DFT results

Calculations on Na₂SO₄-V with r2SCANh yield a calculated band gap of 6.9 eV.
Calculations on SrAl2O4 (P21) with optB88-vdW yield a calculated band gap of 4.3 eV. In experiments on SrAl2O4 (P21), the optical gap is 6.5 eV (onset of fundamental absorption in VUV spectra).
Calculations on Ag₂MoI₄O₁₄ (C2/c) with HSE06 yield a calculated band gap of 3.6 eV.
Calculations on AgBiP₂S₆ (P-1) with HSE06 (remark: it relaxed far from the starting structure) yield a calculated band gap of 2.1 eV. Experiment gives it a band gap of 1.7 eV (powder, 295 K, diffuse reflectance).